Computed values

Ti9Nb (P-6m2) | r²SCAN | volume: 17.4 Å³ per atom
InAs (P6$_3$/mmc) | HSEsol | calculated band gap: 0.00 eV [experimental value: InAs (F-43m): band gap = 0.35 eV (298 K)]
Ti$_3$CN$_2$ (C2/m), -2% biaxial strain in the (001) plane | GFN1-xTB (tight binding) | energy relative to the unstrained cell: 10.21 meV/atom | mean in-plane stress, positive in tension: -9.375 GPa
RhSb$_3$ (Im$\bar{3}$), +2.4% biaxial strain in the (001) plane, other dimensions held | LDA | calculated band gap: 0.00 eV
B2 MnAu (Pm-3m) | WC | density of states within about 0.4 eV of the Fermi level: 0.591 states/eV per atom | largest spin moment on one atom: 3.919 μB [experimental value: MnAu (CsCl type, tetragonally distorted at room temperature, P4/mmm): ordered moment = 4.6 μB (for Mn, extrapolated to 0 K)]
GaVC2 (P3m1) | rSCAN | density of states within about 0.4 eV of the Fermi level: 0.306 states/eV per atom
FeNiO$_2$ (Imma) | PBE | volume: 9.8 Å³ per atom
Ti$_2$CoSi (F$\bar{4}$3m) | PET-OMat-S (machine-learned potential) | lowest optical phonon at the zone centre (negative if imaginary): 186.8 cm⁻¹
LaB$_2$ (P6/mmm), +1.5% biaxial strain in the (11-20) plane | PET-MAD-S 1.6 (machine-learned potential) (remark: without LO-TO splitting) | top optical phonon: 563 cm⁻¹
TaVMoC$_2$ (R3m), +3% uniaxial strain along [1-100] | PET-OMat-S (machine-learned potential) | energy relative to the unstrained cell: 10.78 meV/atom | uniaxial stress, positive in tension: 9.818 GPa
Ni2GeSi (P21/m), +1% uniaxial strain along [010] | PBE | density of states within about 0.2 eV of the Fermi level: 0.308 states/eV per atom | energy relative to the unstrained cell: 0.455 meV/atom | uniaxial stress, positive in tension: 0.967 GPa
Ga3AlPAs3 (Cm) | PBE | mean electron mass: 0.06 electron masses
GaB$_2$AsSb$_2$ (P3m1) | LDA | density of states within about 0.2 eV of the Fermi level: 0.163 states/eV per atom
MgCdZn$_2$O$_4$ (P3m1) | PBE | hole mass (harmonic mean over directions): 0.510 m_e
InGa$_2$AlP$_4$ (P$\bar{4}$m2), +3% uniaxial strain along [001] | PBEsol (remark: without LO-TO splitting) | top optical phonon: 438 cm⁻¹
Co$_2$GeSi (P2$_1$) | PBE | energy of formation: -0.38 eV per atom
Cu2ZnHfSe4 (I-4) | MACE-MPA-0 (machine-learned potential) | bulk modulus: 57 GPa
hexagonal La$_2$O$_3$ (P$\bar{3}$m1), at 6 GPa | vdW-DF-C09 | volume: 15.3 Å³ per atom [experimental value: La2O3 (Ia-3) at ambient pressure: volume = 18.62 Å³/atom (diffraction)]
2H delafossite CuAlO$_2$, at 8 GPa | HSEsol | calculated smallest direct gap: 3.817 eV
Cs4RhPtF12 (P-3m1) | SevenNet-l3i5 (machine-learned potential) | bulk modulus: 17 GPa
W3MoSSe7 (P3m1) | GFN1-xTB (tight binding) | volume: 18.7 Å³ per atom
orthorhombic tridymite (SiO$_2$) (C222$_1$), -1.2% uniaxial strain along [100] | non-SCC DFTB (tight binding) | energy relative to the unstrained cell: 0.292 meV/atom | uniaxial stress, positive in tension: -0.560 GPa
K$_4$ZnAs$_2$ (R$\bar{3}$m) | LDA | volume: 33.3 Å³ per atom [experimental value: volume = 36.67 Å³/atom (293 K, diffraction)]
CsHg$_4$As$_3$ (P4/mmm) | PBE | energy of formation: 0.01 eV per atom